Computed values

Crystal & Space group & measured & Functional & Result \\
\hline
Fe$_{5}$P$_{6}$TeO$_{24}$ & P1, triclinic & - & HSE06 hybrid DFT & calculated least direct gap 0.58 eV; calculated band gap with spin-orbit coupling 0.59 eV \\
Sr2SI2 & R-3m & - & HSE06 hybrid DFT & calculated least direct gap 4.39 eV; calculated band gap with spin-orbit coupling 3.62 eV; calculated least direct gap with spin-orbit coupling 4.10 eV \\
NiFe(PO$_{4}$)$_{2}$ & R3, rhombohedral & - & HSE06 hybrid DFT & calculated least direct gap 1.22 eV \\
RbCdBrCl$_{2}$ & P4/mmm, tetragonal & - & r²SCAN+rVV10 & calculated least direct gap 2.77 eV \\
ZnIn2Te2S2 & C2 & - & HSE06 hybrid DFT & calculated least direct gap 1.51 eV; calculated band gap with spin-orbit coupling 1.42 eV; calculated least direct gap with spin-orbit coupling 1.42 eV \\
C$_{10}$H$_{24}$Mn$_{2}$O$_{14}$ & P$\bar{1}$, triclinic & - & HSE06 hybrid DFT & calculated least direct gap 5.20 eV \\
MgMn$_{2}$(PO$_{4}$)$_{2}$ & C2, monoclinic & - & HSE06 hybrid DFT & calculated least direct gap 5.04 eV \\
lead bismuth selenide (Pb$_{7}$Bi$_{4}$Se$_{13}$) & C2/m, monoclinic & band gap = 0.23 eV (diffuse reflectance), band gap = 0.29 eV (monoclinic) & r²SCAN+rVV10 & calculated least direct gap 0.77 eV; calculated band gap with spin-orbit coupling 0.20 eV \\
barium aluminum telluride (BaAl$_{4}$Te$_{7}$) & Pmn2$_{1}$, orthorhombic & - & HSE06 hybrid DFT & calculated least direct gap 2.21 eV; calculated band gap with spin-orbit coupling 2.01 eV; calculated least direct gap with spin-orbit coupling 2.01 eV \\
YGaF6 & C2/m & - & HSE06 hybrid DFT & calculated least direct gap 8.60 eV; calculated band gap with spin-orbit coupling 8.52 eV \\
Mn$_{3}$Fe$_{2}$W(PO$_{4}$)$_{6}$ & P1, triclinic & - & HSE06 hybrid DFT & calculated least direct gap 1.62 eV; calculated band gap with spin-orbit coupling 1.61 eV \\
chromium hafnium fluoride (CrHfF$_{6}$) & I4/mmm, tetragonal & - & HSE06 hybrid DFT & calculated least direct gap 3.98 eV; calculated band gap with spin-orbit coupling 3.89 eV \\
potassium sodium bismuth oxide (KNa$_{4}$BiO$_{5}$) & C2/m, monoclinic & - & HSE06 hybrid DFT & calculated least direct gap 2.47 eV; calculated band gap with spin-orbit coupling 2.35 eV; calculated least direct gap with spin-orbit coupling 2.49 eV \\
lithium orthogermanate & Cmcm, orthorhombic & - & HSE06 hybrid DFT & calculated least direct gap 6.19 eV; calculated band gap with spin-orbit coupling 6.19 eV \\
barium iron selenide (Ba$_{2}$FeSe$_{3}$) & Pnma, orthorhombic & - & HSE06 hybrid DFT & calculated least direct gap 2.46 eV \\
potassium manganese fluoride & I4/mcm, tetragonal & - & HSE06 hybrid DFT & calculated least direct gap 5.30 eV \\